{"formula": "RbLiGeF6 (11-20) surface", "sg": "P312, no. 149", "case": "5.2 Å film", "xc": "DFT-PBEsol", "calculated E_g^dir [eV]": 6.180}
{"formula": "MgCd2HgTe4", "case": "(11-20) thin film, about 9 Å thick", "xc": "DFT-HSE06", "calculated E_g^dir [eV]": 2.120}
{"formula": "Si2Se", "sg": "Cmcm, no. 63", "case": "ultrathin sheet, 2 layers", "xc": "HSEsol", "calculated E_g^dir [eV]": 0.541}
{"formula": "MgTl2SiTe4", "sg": "I-42m", "case": "(100) surface, 4.2 Å film", "xc": "HISS", "calculated E_g^dir [eV]": 1.538}
{"formula": "Hg4ZnSe2Te3 (100) surface", "sg": "Imm2, no. 44", "case": "4.4 Å film", "xc": "DFT-r2SCAN", "calculated E_g^dir [eV]": 1.223}
{"formula": "ScInAlN3", "sg": "C2/c, no. 15", "xc": "HISS", "calculated E_g^dir [eV]": 3.738, "harmonic mean of the directional hole effective masses [m₀]": 0.581}
{"formula": "RaMg2S3 (010) surface", "sg": "Immm, no. 71", "case": "5.2 Å film", "xc": "DFT-HSE06", "calculated E_g^dir [eV]": 3.808}
{"formula": "HfPt2S6", "sg": "R-3", "case": "sheet, 2 layers", "xc": "HSE06+D3", "calculated E_g^dir [eV]": 2.416}
{"formula": "Ba3Pd2Ge4 (110) surface", "sg": "C2/m, no. 12", "case": "4.0 Å film", "xc": "DFT-HSE06", "calculated E_g^dir [eV]": 0.252}
{"formula": "half-Heusler VRuSb (110) surface", "case": "8.4 Å film", "xc": "GW (G0W0@r²SCAN)", "calculated E_g^dir [eV]": 0.389}
{"formula": "CoTeI", "sg": "C2/m", "case": "sheet, 3 layers", "xc": "r²SCAN+rVV10", "calculated E_g^dir [eV]": 0.852}
{"formula": "KICl2", "sg": "P63/mmc", "case": "(11-20) surface, 10.0 Å film", "xc": "DFT-r2SCAN", "calculated E_g^dir [eV]": 2.417}
{"formula": "TaO2", "sg": "P21/c", "case": "(010) surface, 4.8 Å film", "experiment": "TaO2 (P42/mnm): band gap 0.3 eV (film, spectroscopic ellipsometry)", "xc": "DFT-HSE06", "calculated E_g^dir [eV]": 1.163}
{"formula": "YBiO2I2", "sg": "P4mm, no. 99", "case": "ultrathin sheet, 2 layers", "xc": "HSE06+D3", "calculated E_g^dir [eV]": 2.907}
{"formula": "ZrPt4S5Se5", "sg": "Cm, no. 8", "case": "ultrathin sheet, 1 layer", "xc": "HSE06+D3(BJ)", "calculated E_g^dir [eV]": 1.838, "harmonic mean of the directional hole effective masses [m₀]": 1.656}
{"formula": "HgN2", "sg": "C2/m, no. 12", "xc": "HSE03", "calculated E_g^dir [eV]": 1.384, "harmonic mean of the directional hole effective masses [m₀]": 0.430}